DFT results

formula; space group; case; functional; remark; result; measured
HfVMo2; P2/m; -; GGA-PBEsol; -; "density of states within about 0.2 eV of the Fermi level 1.114 states/eV per atom; mean Fermi velocity 3.916 10⁵ m/s; shear modulus (Hill average) 57.03 GPa; Young's modulus (Hill average) 156.1 GPa; Poisson's ratio (Hill average) 0.369; longitudinal speed of sound in a polycrystal 4.989 km/s"; -
2H-AlCuO2; -; -; GGA-PBE; -; lowest optical phonon at the zone centre (negative if imaginary) 75.66 cm⁻¹; -
InGaP2; P3m1; -; PET-OMat-S (machine-learned potential); without LO-TO splitting; highest zone-center phonon frequency 341 cm⁻¹; InGaP2 (alloy, F-43m): highest zone-centre phonon 372 cm⁻¹ (infrared transmission)
SnGe3Se4; -; 2D sheet; rSCAN; doubtful: it relaxed to a cell whose proportions differ from the given one's by over 8%; mean electron effective mass 0.50 electron masses; -